{"formula": "Fe", "sg": "Fmmm", "xc": "a learned potential, on slabs that it relaxed and DFT didn't", "Wulff-averaged surface energy from slabs optimized by a machine learning interatomic potential without DFT relaxation [J/m^2]": 1.89, "surface area share of the dominant form in the equilibrium morphology (slabs relaxed by ML potential, not DFT) [%]": 41, "Wulff shape flatness (MLIP-relaxed slabs, no DFT relaxation)": 1.24, "elongation of the Wulff construction from slabs optimized with a machine learning interatomic potential but not with DFT": 1.05, "sphericity of the equilibrium crystal shape from slabs relaxed with a machine-learning potential rather than DFT": 0.92}
{"formula": "Sr₄PtBO₃N", "sg": "P4/nmm", "xc": "r2SCAN+rVV10", "ρ [g/cm³]": 6.32, "energy above the convex hull of competing phases [meV atom⁻¹]": 34, "cohesive energy [eV/atom]": 5.60, "DOS at the Fermi level [per eV per atom]": 0.04}
{"formula": "ScIn₇O₁₂", "sg": "C2/c", "xc": "DFT-r2SCAN", "total magnetic moment per atom [μB per atom]": 0.0}
{"formula": "orthorhombic YF₃", "sg": "Pnma", "case": "gap: HSE06, wavelength: 589, thickness: 500", "lab value": "electronic permittivity 2.397 (along b, 295 K, polarized infrared reflectance)", "xc": "r2SCAN with independent particles and HSE06's gap", "polarization anisotropy of the absorption onset [eV]": 0.13, "α at λ = 589 nm [per μm]": 0.00, "photovoltaic efficiency limit for an absorber thickness of 500 nm [%]": 0.0, "electronic contribution to the relative permittivity at the independent-particle level": 2.45, "Abbe number": 102.5}
{"formula": "ScWC₂ (202̄3) surface", "sg": "P6₃/mmc", "xc": "DFT-r2SCAN", "surface formation energy [J/m^2]": 2.4}
{"formula": "Ga₂S₃", "sg": "P2₁", "xc": "r2SCAN+rVV10", "shear modulus G [GPa]": 19, "Young's modulus [GPa]": 47}
{"formula": "CrSi2O7", "sg": "C2", "case": "(201) surface, no spin", "xc": "DFT-r2SCAN", "work function [eV]": 7.4}
{"formula": "Sr11CaGdBi11Cu12S36", "sg": "Pm", "xc": "DFT-r2SCAN", "ρ [g/cm³]": 5.49, "energy above the convex hull of competing phases [meV atom⁻¹]": 23, "cohesive energy [eV/atom]": 3.95}
{"formula": "BaYSnP₃", "sg": "Cmcm", "xc": "DFT-r2SCAN", "electronic contribution to the dielectric constant from r2SCAN": 9.37}
{"formula": "Th₂O₂TeS", "sg": "P4/nmm", "xc": "r2SCAN+rVV10", "shear modulus G [GPa]": 45, "Young's modulus [GPa]": 108}
{"formula": "LuMg2O2(BO3)", "sg": "Pbam", "xc": "r2SCAN+rVV10", "mean atomic volume [Å3/atom]": 11}
{"formula": "PbHfO₃ (011̄5) surface", "sg": "R3c", "xc": "DFT-r2SCAN", "surface formation energy [J/m^2]": 1.2}
{"formula": "Cs₆Ga₁₂Ge₁₃Si₄Sb₅", "sg": "F4̄3m", "xc": "r2SCAN+rVV10", "total magnetic moment per atom [μB per atom]": 0.0}
{"formula": "CoNb4S9", "sg": "Cm", "case": "no spin", "xc": "r2SCAN+rVV10", "ρ [g/cm³]": 3.82, "cohesive energy [eV/atom]": 5.21, "DOS at the Fermi level [per eV per atom]": 0.519}
{"formula": "Zn₂₀Al₁₉As₁₈P₃S₂₀", "sg": "Cm", "xc": "r2SCANh", "bandgap calculated with spin–orbit coupling (SOC) [eV]": 1.67, "ρ [g/cm³]": 3.83, "energy above the convex hull of competing phases [meV atom⁻¹]": 30}
{"formula": "CaCu2O4", "sg": "I41/a", "xc": "r2SCAN+U", "total magnetic moment per atom [μB per atom]": 0.0}